Simulation summary

trigonal tellurium (-4.5% uniaxial strain along [1-100]) was studied in r2SCAN+D4, where its lowest optical phonon frequency at Γ (imaginary shown as negative) equals 83.42 cm-1. Within DFT (r2SCAN), monoclinic Ge4SeSn4Te7 in Cm, No. 8 (-0.75% biaxial strain in the (100) plane) is found to have an energy difference ΔE with respect to the unstrained lattice of 0.696 meV atom⁻¹ and a mean in-plane stress σ∥ (positive = tensile) of -0.476 GPa. Within DFT (r2SCAN), tetragonal KLaS6Sn2 in P4/mmm, No. 123 is found to have a density of electronic states g(E) within roughly 0.2 eV on either side of the Fermi level of 0.150 states/eV per atom. Within TPSS, cubic Mg4N4Zr in P-43m, No. 215 (+1.5% biaxial strain in the (001) plane, other dimensions held) is found to have a computed energy band gap of 2.3 eV. orthorhombic Al3N5Y2 in Immm, No. 71 was studied in DFT-PBEsol (remark: without LO-TO splitting), where its highest-frequency Γ mode without LO–TO splitting equals 733 cm-1. monoclinic InLi2O4V in P2/m, No. 10 was studied in SevenNet-0 (machine-learned potential), where its arithmetic mean of the Voigt and Reuss shear moduli equals 36.12 GPa and its aggregate Young's modulus Y (VRH) equals 96.60 GPa. Within DFT (r2SCAN), tetragonal HfN5Nb2Ta2 in I4mm, No. 107 (+1.5% biaxial strain in the (001) plane) is found to have a computed energy band gap of 0.0 eV. orthorhombic CsOSSc in Pmm2, No. 25 was studied in PW91, where its computed smallest valence-to-conduction band gap at the same k-point equals 1.369 eV. orthorhombic NbOTe in Cmmm, No. 65 was studied in DFT (LDA) (remark: doubtful: it includes the strain energy of another functional's geometry), where its formation energy equals -1.4 eV per atom. Within TPSS, trigonal AlGa3In2N6 in P31m, No. 157 is found to have an effective mass of electrons of 0.13 m0. tetragonal BaO6SrZr2 in P4/mmm, No. 123 was studied in BLYP, where its computed smallest valence-to-conduction band gap at the same k-point equals 3.542 eV. Within DFT-PBEsol, rhombohedral AlInN2 in R3m, No. 160 (at 3 GPa) is found to have a lowest optical phonon frequency at Γ (imaginary shown as negative) of 136.8 cm-1. trigonal Bi2Mg4O9 in P-3c1, No. 165 was studied in DFT-PBE, where its formation energy equals -1.8 eV per atom. Within PET-OMAD-S (machine-learned potential), GeSi9 in Imm2 is found to have a cell volume per atom of 20 Å3/atom. In experiments on GaHO2 (Pnma), the band gap is 5.27 eV (film). β-GaHO2 in Pmn21, No. 31 was studied in HSE06@PBE, where its computed smallest valence-to-conduction band gap at the same k-point equals 5.088 eV. Within WC, rhombohedral BiCl12Cs4Ta in R-3m, No. 166 (+1% biaxial strain in the (0001) plane, other dimensions held) (remark: doubtful) is found to have an effective mass of electrons of 4.49 m0.